Calculated properties

r2SCAN+rVV10 predicts that a (110) slab of cesium sodium bismuth bromide Cs2NaBiBr6 (Fm-3m) has a γ_surf of 0.24 J/m².
r2SCAN+rVV10 predicts that F2 O4 Sn1 Te1 (P-421m) has a V/N of 12.3 Å³ per atom.
r²SCAN gives Cu5S3 (R-3m) (no spin) an enthalpy of formation of -0.22 eV/atom.
r²SCAN gives a (010) slab of magnesium zinc beryllium telluride MgZnBeTe3 (P1) a γ_surf of 0.31 J/m².
r2SCAN+D4 predicts that the hafnium telluride HfTe6 (Cmcm) has a V/N of 35.2 Å³ per atom.
r2SCANh predicts that Cu2Mg13O16 (C2/m) (remark: the magnetic order is undecided) has a maximum local magnetic moment of 1.06 Bohr magnetons, a μ0M of 0.16 T and an E(lowest non-FM order) − E(FM) of 0.0 meV per magnetic atom.
r²SCAN predicts that Ru4Ga3Ge (Pmmm) has an enthalpy of formation of -0.32 eV/atom.
r²SCAN predicts that a (11-23) slab of nickel iridium selenide Ni3IrSe8 (R-3) has an E_vac − EF of 5.31 eV.
r²SCAN predicts that r-BN (R3m) has a crystallographic density Dx of 2.22 g cm⁻³, an energy above the lowest-energy combination of other phases of -1220 meV/atom and a cohesion energy of 6.87 eV/atom. Experimentally, it has a density of 2.25 g/cm³ (rhombohedral). Experimentally, BN (phase not stated) has a cohesive energy of 6.6885 eV per atom (single crystal, atomization enthalpy at 298.15 K).
r2SCAN+rVV10 predicts that the rubidium sodium cadmium telluride RbNaCdTe2 (Cmc21) has a crystallographic density Dx of 4.62 g cm⁻³, an energy above the lowest-energy combination of other phases of -30 meV/atom and a cohesion energy of 2.65 eV/atom.
optB86b-vdW predicts that tantalum ditelluride (Cmc21) has a crystallographic density Dx of 9.09 g cm⁻³, an energy above the lowest-energy combination of other phases of 6 meV/atom and a density of states at the Fermi level of 0.35 per eV per atom. Experiment gives TaTe2 (phase not stated) a density of 9.4 g/cm³ (monoclinic).
r2SCAN+rVV10 gives the (001) surface of OsIr2 (I4/mmm) a γ_surf of 3.48 J/m².
r²SCAN predicts that the actinium aluminum selenide Ac3AlSe6 (Cmc21) has an enthalpy of formation of -2.06 eV/atom.
r²SCAN predicts that Fe3Ga2Te2 (C2/m) has a V/N of 19.9 Å³ per atom.
r²SCAN predicts that the calcium molybdenum oxide Ca2MoO5 (C2) has a net spin moment of 0.00 μ_B/atom.
r²SCAN gives the zirconium molybdenum carbide Zr2MoC3 (C2/m) an enthalpy of formation of -0.64 eV/atom.
r²SCAN gives AgZn2AlTe4 (I-42m) a modulus of elasticity in shear of 21 GPa and a modulus of elasticity of 56 GPa.
r2SCAN+rVV10 predicts that Y4SbAs3 (Pm-3m) has an enthalpy of formation of -1.68 eV/atom.
r²SCAN gives vanadium diboride (R-3m) a modulus of elasticity in shear of 242 GPa and a modulus of elasticity of 561 GPa. As measured, VB2 (P6/mmm) has a Young's modulus of 510 GPa.
r²SCAN gives double perovskite Ba2ScTaO6 a V/N of 14.0 Å³ per atom.
r2SCAN+rVV10 gives barium hydride iodide (P4/nmm) a net spin moment of 0.00 μ_B/atom.
r²SCAN gives Ca2NiHfO6 (P21/c) a K0 of 184 GPa.
r²SCAN predicts that layered alpha-lithium aluminate has a K0 of 161 GPa.
r²SCAN predicts that F2 O4 Zn5 (Pmn21) has a crystallographic density Dx of 5.58 g cm⁻³, an energy above the lowest-energy combination of other phases of 17 meV/atom and a cohesion energy of 3.74 eV/atom.
r²SCAN gives nickel ferrite (I-42d) a lowest E_f (antisite pair) of 0.11 eV.
r2SCAN+rVV10 predicts that As1 Ca1 Ge1 (P21/c) has a net spin moment of 0.00 μ_B/atom.
r²SCAN gives a (100) slab of hafnium tantalum carbide HfTa2C2 (Fddd) a γ_surf of 2.14 J/m².
r²SCAN gives interstitial H in LiAlSnSiN4 (I-4) (remark: may include the filling of a band) an Eb of one added H atom of -2.03 eV.
r²SCAN gives 3C-silicon carbide a crystallographic density Dx of 3.22 g cm⁻³, an energy above the lowest-energy combination of other phases of -299 meV/atom and a cohesion energy of 6.44 eV/atom. Measurements on SiC (F-43m) find a density of 3.17 g/cm³ (β, fcc) and a cohesive energy of 1185 kJ/mol, or 6.141 eV per atom (zinc blende).
r²SCAN predicts that a neutral Co vacancy in Tc6CoIr3 (P21/m) has a change in net spin moment caused by a single vacancy of 0.58 Bohr magnetons.
PBEsol gives the (210) surface of Ti6InGa (Pm-3) an E_vac − EF of 3.95 eV.
HSE06 gives anatase-type zirconia (I41/amd) a calculated lowest direct bandgap of 5.78 eV. Experiment gives ZrO2 (monoclinic, P21/c) a smallest direct gap of 5.3 eV (electron energy loss spectroscopy).